Calculations on orthorhombic Ba2PdO3 in Immm with PET-MAD-S 1.6 (machine-learned potential) yield a volume of 17.5 Å³/atom. In experiments on it, the volume is 17.39 Å³/atom (diffraction).
With PET-OMAD-S+D3(BJ) (machine-learned potential), we obtain for Al3AsSb2 in I-4m2 (-3.6% biaxial strain in the (001) plane) a volume of 25.2 Å³/atom.
Calculations on tetragonal HfNi2Si2 in I4/mmm with HSE yield an E_f of -0.81 eV atom⁻¹.
With DFT-LDA, we obtain for orthorhombic ordered In0.5Al0.5P0.5As0.5 in Pmm2 (-1.5% uniaxial strain along [001]) a volume of 23.4 Å³/atom.
Calculations on cubic Cu3NiAl8 in Pm-3m (on the lattice of NiPt3Al8) with GGA-PBEsol (remark: without LO-TO splitting) yield a highest phonon wavenumber at q = 0 (without LO–TO splitting) of 294 cm-1.
Calculations on rhombohedral CaAg2Au3 in R3m with GGA-PBEsol yield a volume of 19.2 Å³/atom.
Calculations on rhombohedral ordered Sn0.5Ge2.5Pb in R3m with HSE yield a DOS within ~0.2 eV of EF of 0.235 states/eV per atom.
With GGA-PBEsol, we obtain for SrLaNaSSe2 in Cmcm an E_f of -1.72 eV atom⁻¹.
Calculations on tetragonal Ni2AuSi in P4/mmm with HSE yield a calculated band gap Eg of 0.00 eV.
Calculations on CdPbSSe in P3m1 with PBEsol+D3(BJ) yield a calculated Eg^dir of 1.200 eV.
Calculations on cubic Li2PtSn in F-43m with HISS yield a volume of 15.5 Å³/atom.
With GGA-PBEsol, we obtain for ScLiSTe in R-3m a volume of 21.8 Å³/atom.
Calculations on trigonal BaHfV2O8 in P-3m1 with PBEsol+U (remark: without LO-TO splitting) yield a highest phonon wavenumber at q = 0 (without LO–TO splitting) of 972 cm-1.
With MACE-MPA-0 (machine-learned potential), we obtain for trigonal Ag2AsGaO4 in P-3m1 (on the lattice of Ag2InGaO4) (remark: without LO-TO splitting) a highest phonon wavenumber at q = 0 (without LO–TO splitting) of 584 cm-1.
With Tersoff (force field), we obtain for tetragonal ordered Ge0.25Si0.75 in P-4m2 (+1.5% biaxial strain in the (001) plane) an E(ε) − E(0) of 4.144 meV per atom and a mean in-plane stress σ∥ (positive = tensile) of 2.122 GPa.
Calculations on rhombohedral ordered Hg0.4Cd0.6S0.8Se0.2 in R3m (+1% biaxial strain in the (0001) plane) with GGA-PBEsol (remark: without LO-TO splitting) yield a highest phonon wavenumber at q = 0 (without LO–TO splitting) of 284 cm-1.